CsLuCdTe3 (Cmcm): calculated and measured properties

Volume
- calculated, MACE-MPA-0 (machine-learned potential): 37.91 Å³/atom
- calculated, DFT-r2SCAN: 37.53 Å³/atom
- calculated, r²SCAN+rVV10: 36.1 Å³/atom
- calculated, DFT-PBE: 38.4 Å³/atom
- calculated, DFT-PBEsol: 35.58 Å³/atom
- calculated, DFT-HSE06: 37.93 Å³/atom
- calculated, HSEsol: 35.94 Å³/atom
- calculated, optB88-vdW: 37.27 Å³/atom
- experiment: 36.40 Å³/atom (293 K, diffraction)

Density
- calculated, HSEsol: 6.17 g/cm³
- calculated, DFT-PBE: 5.79 g/cm³
- calculated, r²SCAN+rVV10: 6.16 g/cm³
- calculated, DFT-HSE06: 5.86 g/cm³
- calculated, DFT-r2SCAN: 5.92 g/cm³
- experiment: 6.106 g/cm³ (orthorhombic, X-ray density)